r²SCAN+rVV10//rev-vdW-DF2 gives an overlayer of CH3C on Si-terminated CoSi2(111) (1.12 nm² cell) (remark: not checked against measurements; lies above a mixture of thinner and denser layers in rev-vdW-DF2) a mean formation energy per adsorbate (1.8 per nm², against CH4(g) and H2(g)) of 2.58 eV.
r²SCAN+rVV10 gives a surface Mo atom (bonded to 10 Mo, and to N of the adsorbate; 0.1 Å above the adsorbate-free surface's top heavy atom; one of 2 alike) beside intact adsorbed SiMe2(NMe2)2 on adsorbate-free Mo(110) (coverage 0.89 per nm²) (remark: at best metastable, as a reacted form is lower) a shortest bond length Mo-Mo of 2.71 Å, a longest bond length Mo-Mo of 3.19 Å and a bond length Mo-N (to the adsorbate) of 2.39 Å.
PBEsol ΔSCF on r²SCAN geometries predicts that an O atom (bonded to 2 Al at 1.69 to 1.72 Å with an angle of 141°; 2.5 Å from the defect's centre; 2.6 Å into the amorphous Al2O3 from the electrode's outer plane) at a Mo vacancy (0.3 Å outside the electrode's outer plane) in a stack of metal-insulator-metal stack (amorphous Al2O3, Mo(110) electrodes, O excess of 6.2 atoms/nm²) (remark: atoms' shifts narrowly missed their lab check; one small model of the interface; the stack has a lower, rebuilt form; the oxide's binding energies are probably too high) has a core-level O 1s binding energy (from the Fermi level, calibrated to one measured line) of 530.29 eV.
LC-ωPBE-D3(BJ)/SMD//B3LYP-D4 with no outer waters and a literature proton hydration energy predicts that the aqueous equilibrium [Sc(H2O)7]³⁺ ⇌ [Sc(OH)(H2O)5]²⁺ + H2O + H⁺ (remark: the same calculation in ωB97M-V/SMD missed its lab check; the method's mean absolute error on like measurements is 4.1 log units) has a pKa at 25 °C of -1.2.
r²SCAN-D4//ωB97X-D3(BJ) predicts that the gas-phase dissociative ionization e⁻ + AlH2(tBu) → AlH(tBu) + H⁺ + 2 e⁻ (remark: not checked against measurements) has a thermochemical threshold energy at 0 K of 16.99 eV.
RPBE predicts that EuGe2-type barium disilicide has a lattice constant a of 4.102 Å and a lattice constant c of 5.419 Å. In the lab, it shows a = 4.047, c = 5.33 Å (experimental value quoted from Evers).
TASK on r²SCAN geometries predicts that SiC (polytype 4H, P63mc) with 3.8×10²⁰ cm⁻³ of Ga impurities at 0.781% occupancy of the Si sublattice (periodic array of neutral dopants, site beside 4 C (hexagonal), at the undoped r2SCAN lattice, site symmetry 3m, no spin-orbit coupling) (remark: not checked against measurements; another form is close in energy, and other methods may prefer it) has a Fermi level below the valence band edge (undoped host with as many holes in jellium) of 0.087 eV.
DFT (r2SCAN) gives interstitial helium at a (110) antiphase domain boundary in cubic silicon carbide in F-43m (after sliding sideways from the ideal structure, charge 0) (remark: not checked against measurements) a segregation energy (on the lowest site in the fault, negative if bound) of -0.324 eV.
rev-vdW-DF2//r²SCAN+rVV10 predicts that Ta(NtBu)(NEtMe)3 adsorbed on α-cristobalite SiO2(101) with 4.9 single silanols per nm² (coverage 0.61 per nm², intact) (remark: the same calculation in r2SCAN+rVV10 missed its lab check) has an adsorption energy (negative if bound) of -1.03 eV.
PBEsol at r²SCAN's lattice gives an O–N defect pair (O_i–N_Si) in diamond cubic silicon (charge +1, Cs symmetry, local vibrational mode: the 3rd highest of 3) a harmonic wavenumber (64-site cell, one k-point) of 549 cm-1.
r²SCAN-D4//ωB97X-D3(BJ) gives electron-impact ion-pair formation from gas-phase MoSCl2 giving MoSCl⁺ and Cl⁻ (remark: not checked against measurements) a thermochemical threshold energy at 0 K of 8.90 eV.
DFT (r2SCAN) gives an O atom (bonded to 4 In; to 3 In without the defect; 2.70 Å from the defect) at interstitial H (charge -1; as H on metal; nearest metals In at 1.8 Å, In at 2.2 Å, In at 2.5 Å, In at 3.0 Å and In at 3.1 Å) in a-In-Ga-O (cation ratio In:Ga = 3:1) (remark: not checked against measurements; a learned potential made the glass; usually not the lowest form at this charge; without the cell's charged background, about 0.2 eV higher per unit of positive charge; with the core hole its sign may differ) an initial-state O 1s binding-energy shift (relative to its element's mean in the defect-free film) of -0.09 eV and an initial-state O 1s binding-energy shift (relative to the same atom without the defect) of -0.05 eV.